Computed values

cubic CuAuLaCa [F-43m, no. 216] by r2SCAN → computed band gap 0.00 eV
monoclinic Pt3Fe4Mn [Pm, no. 6] by HSE06 → computed band gap 0.00 eV
γ-TaNO by HSE06 → computed band gap 3.34 eV [experiment: band gap = 2.03 eV (powder, optical)]
monoclinic AuHgNi10 [C2/m, no. 12], +4.5% [010]/[100] shear strain by HSE06 → computed band gap 0.00 eV
orthorhombic HMnOI [Pmc21, no. 26], -3% (010) biaxial strain by PBEsol → computed band gap 1.12 eV
LuPd5Al4 [P4/mmm] by HSE03 → computed band gap 0.00 eV
tetragonal Ga2In [I4/mmm, no. 139], under uniaxial strain of +3% in the [100] direction by HSEsol → computed band gap 0.00 eV
orthorhombic IrNb5 [Cmmm, no. 65], at a pressure of 4 GPa by LDA (VWN) → computed band gap 0.00 eV
tetragonal FeTiN [P4/nmm, no. 129], up-up-down-down spin configuration by rVV10 → computed band gap 0.00 eV
orthorhombic C2H2N2S2 [Pbca, no. 61], at a pressure of 3 GPa by rev-vdW-DF2 (remark: doubtful: the cells may differ in a second way, such as a distortion that only some of them made, so their differences needn't come from the stated change) → computed band gap 2.61 eV
monoclinic Cr2Y2C3 [C2/m, no. 12], -1% (001) biaxial strain by MS-B86bl → computed band gap 0.00 eV
tetragonal Ni2PdRhGe2 [P4mm, no. 99], under uniaxial strain of +0.75% in the [100] direction by LDA → computed band gap 0.00 eV